| Compound | Symmetry | System | Functional | Remark | Maximum zone-center phonon frequency (no LO-TO splitting) [1/cm] | experiment |
|---|---|---|---|---|---|---|
| ordered In0.5GaAl0.5O3 | R-3 | P = 2.5 GPa | DFT-PBEsol | without LO-TO splitting | 690 | - |
| La5Ag | P4/mmm | (110) in-plane biaxial strain of +1% | hybrid DFT (HSE06) | without LO-TO splitting | 93 | - |
| NaTaO2 | P63/mmc | - | r²SCAN+D3(BJ) | without LO-TO splitting | 684 | - |
| CsNaHgSe2 | I-4m2 | - | DFT-PBEsol | without LO-TO splitting | 228 | - |
| zinc-blende ZnS | F-43m | uniaxial [001] strain of -2% | r²SCAN+D4 | without LO-TO splitting | 282 | unstrained ZnS (F-43m): highest zone-centre phonon = 277.5 cm⁻¹ (16 K, Raman scattering) |
| Al2NP | P3m1 | P = 3 GPa | DFT (r2SCAN) | without LO-TO splitting | 790 | - |
| BaNiO3 (barium nickelate) | P63mc | +2.4% [1-100] uniaxial strain, lateral dimensions fixed | DFT-PBEsol | doubtful: the cells may differ in a second way, such as a distortion that only some of them made, so their differences needn't come from the stated change; without LO-TO splitting | 632 | - |
| ordered Ba0.25Sr0.75ClI | I4mm | at the lattice parameters of BaSr3Cl4Br4 | DFT-PBEsol | without LO-TO splitting | 199 | - |